Computed values

formula & symmetry & system & theory & remark & calculated band gap [eV] & measured \\
\hline
B₂Co₃In₂ & #65 & - & HSEsol & - & 0.0 & - \\
AsCdGaTe & #160 & - & HSE06 & - & 0.0 & - \\
RuPtCuAl3 & Amm2 & - & HSE06 & - & 0.0 & - \\
GdSc₄ & #139 & - & r²SCAN & - & 0.0 & - \\
double perovskite GeLa₂MgO₆ & - & +2% [11-20] uniaxial strain & HSE12+SOC & - & 6.3 & - \\
ordered Sb₂Se₂Te₀.₅S₀.₅ & #10 & (001) biaxial strain, ε_∥ = -1.5%, ε_⊥ = 0 & HSE06+D3(BJ) & doubtful: the gap is so narrow that the bands may be crossed or inverted & 0.1 & - \\
Mo₂W₅ & #166 & - & HSE06 & - & 0.0 & - \\
AuRbS & #63 & same cell size and shape as CsAuS & HSE06 & - & 2.8 & - \\
F₆FeSn & #148 & - & PBEsol+SOC & - & 0.0 & - \\
Al₂CuSbSe₂ & #119 & same cell size and shape as CuAl₂AsSe₂ & M05-2X & - & 3.7 & - \\
CdI2-type germanium diiodide & #164 & +1.5% isotropic strain within the (0001) plane & mBJ & - & 2.4 & unstrained GeI2 (P-3m1): band gap = 2.59 eV (optical measurement) \\
PtAu3 & P-6m2 & - & HSE06 & - & 0.0 & - \\
Hf2TiGeO8 & C222 & - & HSE06 & - & 4.5 & - \\
ordered Sn₀.₂₅Ge₀.₇₅S₀.₇₅Te₀.₂₅ & #6 & - & PBEsol & - & 0.4 & - \\
BeCdO₂ & #122 & - & GLLB-SC & - & 3.0 & - \\
ordered AlP₀.₂Sb₀.₈ & #82 & - & HSE06 & - & 1.8 & - \\